Calculated properties

Be2Si2BiSb3 [C2] was studied in TM, where its calculated band gap equals 0.38 eV.

Within DFT-PBEsol, Ni₂CoRu₃ [#47] is found to have a calculated band gap of 0.00 eV.

GaNiPtSc [#187] was studied in DFT-HSE06, where its calculated band gap equals 0.00 eV.

Within DFT-HSE06, Lu₃LaN₂Se₂F₂ [#8] (-0.5% equibiaxial strain in (010)) is found to have a calculated band gap of 2.54 eV.

CdZnSSe [#26] was studied in DFT-HSE06, where its calculated band gap equals 2.28 eV. In the lab, Cd0.5Zn0.5S0.5Se0.5 (wurtzite, P63mc) shows a band gap of 2.45 eV (film, 300 K, optical transmission).

PtPdSe₂ [#47] was studied in DFT-r2SCAN, where its calculated band gap equals 0.00 eV.

Within LDA (VWN), BiSnSe₃ [#148] is found to have a calculated band gap of 0.00 eV.

Within SG4, BaAl2SnO6 [P-3m1] is found to have a calculated band gap of 1.30 eV.

Within DFT-r2SCAN, Zr₂P₂O [#12] (-1% equibiaxial strain in (100)) is found to have a calculated band gap of 0.00 eV.

In₂Te [#12] was studied in DFT-HSE06, where its calculated band gap equals 0.00 eV.

InTi₂N [#160] (at the lattice parameters of Hf₂InN) was studied in LAK, where its calculated band gap equals 0.00 eV. Experimentally, unstrained InTi2N (Cr2AlC type, P63/mmc) has a band gap of 0 eV (a metal, no gap).

Within r²SCAN+rVV10+SOC, BaO [P63mc] is found to have a calculated band gap of 2.56 eV. In experiments on BaO (Fm-3m), the band gap is 3.95 eV.

Within r²SCAN+rVV10, PbMnSeTe [#31] (remark: not the ground state) is found to have a calculated band gap of 0.40 eV.

Sn₂Cu₂Ni₃Co [#69] (at a pressure of 1.5 GPa) was studied in HISS, where its calculated band gap equals 0.00 eV.

GaPtZr₄ [#97] was studied in DFT-HSE06, where its calculated band gap equals 0.00 eV.

NiCo₄Sc₅ [#123] (+1.6% uniaxial strain parallel to [100]) was studied in DFT-PBEsol, where its calculated band gap equals 0.00 eV.

Within DFT-HSE06, AuNbTa [#129] is found to have a calculated band gap of 0.00 eV.

TiGe [#11] was studied in HSE12s, where its calculated band gap equals 0.00 eV.

Within DFT-HSE06, NiRu₃Mo₂ [#156] ([112̄0], [11̄00] shear strain component = +0.75%) is found to have a calculated band gap of 0.00 eV.

Within DFT-r2SCAN, AgNiY₂ [#38] is found to have a calculated band gap of 0.00 eV.

Within GW (G0W0@HSE06), HfBa₄Ge₃O₁₂ [#123] is found to have a calculated band gap of 3.94 eV.

Within DFT-HSE06, AlGa₄ScAs₆ [#156] (at the lattice parameters of ScGa₄AlP₆) is found to have a calculated band gap of 1.38 eV.

Within BEEF-vdW, CoTe₅ [#10] (remark: doubtful) is found to have a calculated band gap of 0.00 eV.

SnCu₁₀Ge [#12] was studied in r²SCAN+SOC, where its calculated band gap equals 0.00 eV.